DFT results

Compound	Symmetry	Functional	Remark	Result	measured
Cs2Ba3Mo3Re2O20	I41/a	r2SCAN, at 300 K with vibrations	-	V(300 K) from r2SCAN with phonon contributions 18.57 Å^3/atom	-
trigonal V2O5	P321	hybrid DFT (HSE06)	-	calculated smallest direct band-gap energy Eg,dir 3.45 eV	V2O5 (Pmmn): smallest direct gap = 2.3 eV (powder, diffuse reflectance)
1T-NbTe2	-	r2SCAN+rVV10	-	energy cost of exfoliation per unit area (ΔE_exf) 24.3 meV/Å²; E_exf (no vdW term) 5.9 meV/Å²	-
tetragonal KZr5N5	P4/nmm	r2SCAN+rVV10	-	formation energy per atom -1.66 eV atom⁻¹	-
rhombohedral Y2Te3	R-3m	r2SCAN+rVV10	-	calculated band gap Eg 1.22 eV	-
orthorhombic YPd2Si(201)	Pnma	DFT (r2SCAN)	-	workfunction 3.88 eV	-
triclinic MnW7O24	P-1	r2SCAN+U	-	formation energy per atom -2.01 eV atom⁻¹	-
cubic BiIn3O6	Ia-3	DFT (r2SCAN)	-	donor level depth EC − ED (hydrogenic model) 49.9 meV; aB* of a hydrogen-like donor 7.4 Å; ε_static (point-charge screening) 19.7	-
trigonal MnGeO3(SO4)	P-3	hybrid DFT (HSE06)	-	calculated smallest direct band-gap energy Eg,dir 2.61 eV; calculated electronic band gap Eg with SOC included 2.55 eV	-
rhombohedral In2Se2S	R3m	hybrid DFT (HSE06)	-	calculated band gap Eg 1.60 eV	-
tetragonal RbCdAs	P4/nmm	hybrid DFT (HSE06)	-	calculated band gap Eg 0.83 eV	-
rhombohedral NiHfW3O12	R-3	r2SCANh	the magnetic order is undecided	largest atomic magnetic moment 1.73 Bohr magnetons; magnetisation μ0M 0.07 T; energetic preference for ferromagnetism over the lowest-lying alternative ordering 0.0 meV per magnetic atom	-
BaAl2C2	Amm2	hybrid DFT (HSE06)	-	calculated smallest direct band-gap energy Eg,dir 1.27 eV; calculated electronic band gap Eg with SOC included 1.27 eV	-
orthorhombic MgCuGa2(011)	Pnma	DFT (r2SCAN)	perhaps lowered by a distortion	surface energy per unit area 0.84 J m⁻²	-
rhombohedral Li3Co3TaO7	R3	hybrid DFT (HSE06)	-	formation energy per atom -2.08 eV atom⁻¹	-
rhombohedral Ba2NiZn	R3m	r2SCAN+rVV10	-	net spin moment 0.00 μ_B/atom	-